First-principles data

With DFT-r2SCAN, we obtain for B2 YIr a formation enthalpy of -0.88 eV per atom. In the lab, it shows a formation enthalpy of -132 kJ/mol (powder, direct synthesis calorimetry at 1473 K).

Calculations on Ba3MoO6 in Fm-3m with BEEF-vdW yield a formation enthalpy of -2.53 eV per atom.